Computed values

crystal & space group & system & method & calculated band gap [eV] & expt. \\
\hline
Hf$_{2}$Ge$_{2}$H & #38 & - & r2SCAN meta-GGA & 0.0 & - \\
Li3Sb(OH)6Cl2 & R-3m & - & HSE06 hybrid DFT & 5.0 & - \\
monoclinic GeAs & - & - & rev-vdW-DF2 & 0.2 & band gap = 0.8 eV (monoclinic layered, single crystal, 77 K, scanning tunnelling spectroscopy) \\
PdAlTe$_{2}$ & #122 & - & r2SCAN+rVV10 & 0.0 & - \\
BaLaMg$_{4}$Cu$_{18}$ & #187 & - & r2SCAN meta-GGA & 0.0 & - \\
Zr$_{2}$VRe$_{3}$ & #166 & - & r2SCAN meta-GGA & 0.0 & - \\
V$_{4}$O$_{9}$ & #15 & - & r2SCAN+U & 0.9 & - \\
SrSc$_{2}$O$_{4}$ & #62 & - & HSE06 hybrid DFT & 5.2 & - \\
RbLiSe & #129 & - & r2SCAN+rVV10 & 3.0 & - \\
Cu23ZnAs7PoS32 & P1 & - & r2SCANh & 0.9 & - \\
Na$_{8}$HgTe$_{4}$ & #123 & - & DD-RSH-CAM with spin-orbit coupling & 2.0 & - \\
Y$_{2}$Mo$_{4}$O$_{15}$ & #14 & - & HSE06 hybrid DFT & 4.8 & band gap = 3.5 eV (monoclinic, powder, UV-vis diffuse reflectance) \\
Ca$_{3}$Mg$_{5}$F$_{16}$ & #13 & - & HSE06 hybrid DFT & 8.9 & - \\
Al$_{2}$(AsO$_{4}$)(PO$_{4}$) & #154 & - & DD-r2SCANH with spin-orbit coupling & 9.5 & - \\
KScSeS & #160 & - & HSE06+D3 & 2.3 & - \\
Hf & #189 & - & r2SCAN meta-GGA & 0.0 & Hf (P63/mmc): band gap = 0 eV (a metal, no gap) \\
LiY$_{7}$GeSi$_{7}$ & #59 & non-spin-polarized & r2SCAN meta-GGA & 0.0 & - \\
K$_{2}$MgO$_{2}$ & #72 & - & HSE06 hybrid DFT & 4.2 & - \\
Mg$_{8}$PtCd$_{7}$Si$_{16}$P$_{32}$ & #81 & - & r2SCANh & 1.2 & - \\
PbMgO3 & R-3 & - & HSE06 hybrid DFT & 2.4 & - \\
CdI2-type SiS2 & P-3m1 & - & HSE06 hybrid DFT & 2.2 & - \\
NaLi$_{2}$Sc$_{4}$W$_{5}$Co$_{2}$ & #123 & - & r2SCAN meta-GGA & 0.0 & - \\
Ag$_{2}$S & #63 & - & r2SCANh & 2.2 & Ag2S (P21/c): band gap = 1.0 eV (300 K) \\
LuHf$_{2}$Pt$_{3}$Sn$_{2}$Bi & #36 & - & HSE06 with spin-orbit coupling & 0.0 & - \\